DFT results

1. anti-K2NiF4-type Sr$_{4}$Sb$_{2}$O: r2SCAN+rVV10 (remark: has imaginary modes; without LO-TO splitting) highest zone-center phonon frequency 308 cm-1
2. calcium-ferrite-type CaGa2O4 (space group Pnma): DFT (r2SCAN) percent change of axes for 1 percent of volume (a) 0.39, percent change of axes for 1 percent of volume (b) 0.30, percent change of axes for 1 percent of volume (c) 0.30
3. ordered BeTe$_{0.5}$S$_{0.5}$ (space group No. 122), conduction-band electrons: r2SCAN with spin–orbit coupling Seebeck coefficient at 600 K (doping 1e+18 per cm³) -557 μV/K, Seebeck coefficient at 600 K (doping 1e+19 per cm³) -361 μV/K, Seebeck coefficient at 600 K (doping 1e+20 per cm³) -178 μV/K, Seebeck coefficient at 600 K (doping 1e+21 per cm³) -53 μV/K
4. spinel ZnSc$_{2}$S$_{4}$, absolute temperature 300 K: DFT (r2SCAN) median free path (heat carriers) 130 nm, median speed (heat carriers) 3.1 km/s, median lifetime (heat carriers) 42 ps
5. Ba$_{2}$CoO$_{4}$ (space group No. 14): r2SCAN+U volume 17 Å³/atom; vs experiment: volume = 16.64 Å³/atom (293 K, diffraction)
6. TlDySe$_{2}$ (space group No. 166), absolute temperature 300 K: r2SCAN+rVV10 median free path (heat carriers) 9.6 nm, median speed (heat carriers) 1.6 km/s, median lifetime (heat carriers) 7.1 ps
7. Y$_{3}$CuSnS$_{7}$ (space group No. 173), conduction-band electrons: HSE06 with spin–orbit coupling Seebeck coefficient at 900 K (doping 1e+18 per cm³) -685 μV/K, Seebeck coefficient at 900 K (doping 1e+19 per cm³) -487 μV/K, Seebeck coefficient at 900 K (doping 1e+20 per cm³) -291 μV/K, Seebeck coefficient at 900 K (doping 1e+21 per cm³) -103 μV/K
8. CuInSiSe$_{4}$ (space group No. 82), absolute temperature 300 K: r2SCAN+rVV10 cubic forces at classical thermal displacements percent of harmonic 19, four phonon percent of heat carrying phonons scattering 13, tunnelling percent of conductivity 1
9. double perovskite Ba$_{2}$YSbO$_{6}$ (space group No. 225): DFT (r2SCAN) static dielectric constant 22; vs experiment: static permittivity = 25 (cubic)
10. LuNiO$_{3}$ perovskite (space group No. 14), absolute temperature 300 K: r2SCAN+U frequency below which heat is carried (50%) 61 cm-1, frequency below which heat is carried (90%) 226 cm-1
11. orthorhombic RuB$_{2}$: DFT (r2SCAN) plasma energy (a) 3.2 eV, plasma energy (b) 4.3 eV, plasma energy (c) 3.3 eV
12. YbMgNiH4 (space group P213), electrons: r2SCAN with spin–orbit coupling (remark: The undoped crystal's own electrons and holes change the coefficient by 10 μV/K or more up to 10¹⁸ per cm³ at 300 K, up to 10²⁰ at 600 K and up to 10²¹ at 900 K, and the second set's often at heavier doping and lower temperature too. Those values hang on the gap, and on giving electrons and holes the same relaxation time. r2SCAN usually makes a gap too narrow. HSE06 gives these bands a gap of 1.86 eV) highest power factor over relaxation time (300 K) 31 ×10¹⁰ W/(m K² s), highest power factor over relaxation time (600 K) 45 ×10¹⁰ W/(m K² s), highest power factor over relaxation time (900 K) 50 ×10¹⁰ W/(m K² s)
13. Na2Te2O7 (space group Imma), at 300 K: DFT (r2SCAN) cubic forces at classical thermal displacements percent of harmonic 14, four phonon percent of heat carrying phonons scattering 17, tunnelling percent of conductivity 19
14. orthorhombic HoMnO$_{3}$, absolute temperature 300 K: r2SCAN+U lattice thermal conductivity within one 100 nm grain (a) 3.3 W/(m K), lattice thermal conductivity within one 100 nm grain (b) 4.6 W/(m K), lattice thermal conductivity within one 100 nm grain (c) 3.6 W/(m K)
15. La$_{2}$ScSbO$_{7}$ (space group No. 74): DFT (r2SCAN) nearest neighbours (Sb–O) 1.98 Å, nearest neighbours (Sc–O) 2.12 Å, nearest neighbours (La–O) 2.29 Å
16. Ba$_{4}$BiInO$_{8}$ (space group No. 65), mobile holes (h⁺): r2SCAN with spin–orbit coupling Seebeck coefficient at 600 K (doping 1e+18 per cm³) 745 μV/K, Seebeck coefficient at 600 K (doping 1e+19 per cm³) 547 μV/K, Seebeck coefficient at 600 K (doping 1e+20 per cm³) 350 μV/K, Seebeck coefficient at 600 K (doping 1e+21 per cm³) 162 μV/K
17. Ni$_{2}$Ga$_{3}$ (space group No. 164): DFT (r2SCAN) highest mode slope 3.6 cm-1/GPa, highest mode Gruneisen parameter 1.90, least Gruneisen parameter of modes from 50 cm-1 1.2, bulk modulus 143 GPa
18. GaZr$_{2}$(PO$_{4}$)$_{3}$ (space group No. 167), mobile holes (h⁺): HSE06 with spin–orbit coupling (remark: The holes are so heavy that they may hop rather than move in bands, which the calculation assumes) highest power factor over relaxation time (300 K) 4.5 ×10¹⁰ W/(m K² s), highest power factor over relaxation time (600 K) 3.1 ×10¹⁰ W/(m K² s), highest power factor over relaxation time (900 K) 2.3 ×10¹⁰ W/(m K² s)
19. Na$_{2}$Ta$_{4}$O$_{11}$ (space group No. 167), absolute temperature 300 K: DFT (r2SCAN) lattice thermal conductivity within one 100 nm grain (a) 1.3 W/(m K), lattice thermal conductivity within one 100 nm grain (b) 1.3 W/(m K), lattice thermal conductivity within one 100 nm grain (c) 2.2 W/(m K)
20. Sc$_{2}$AlF$_{9}$ (space group No. 164): DFT (r2SCAN) static dielectric constant 6
21. Nd$_{5}$As$_{2}$O$_{10}$Cl (space group No. 12): DFT (r2SCAN) strongest infrared line 615 cm-1, strongest infrared line's intensity 1757 km/mol, total infrared intensity 13929 km/mol, highest polar longitudinal frequency 767 cm-1
22. CdZnSeS (space group No. 156): DFT (r2SCAN) highest polar longitudinal frequency 305 cm-1
23. hilgenstockite (Ca$_{4}$O(PO$_{4}$)$_{2}$): DFT (r2SCAN) electron Frohlich coupling 3.31, electron polaron binding 183 meV, electron polaron mass 1.1 m_e, mean longitudinal polar phonon 53 meV
24. CaLaAl$_{3}$O$_{7}$ (space group No. 35): DFT (r2SCAN) rms displacement along one axis at 0 K (Ca) 0.053 Å, rms displacement along one axis at 0 K (La) 0.034 Å, rms displacement along one axis at 0 K (Al) 0.044 Å, rms displacement along one axis at 0 K (O) 0.059 Å